We ran PBE on chalcopyrite silver indium selenide (space group No. 122) and found that its calculated bandgap energy is 0.00 eV. As measured, it has a band gap of 1.18 eV.
When zinc metasilicate ilmenite is calculated with r2SCANh, the average volume per atom is 8.9 A^3/atom. Measurements on ZnSiO3 (C2/c) find a volume of 11.05 Å³/atom (diffraction).
When EuGd2O4 (space group No. 63) is calculated with PBE, the average volume per atom is 15.4 A^3/atom.
When K2TcBr6 (space group No. 225) is calculated with r2SCAN+rVV10, the average volume per atom is 30.3 A^3/atom.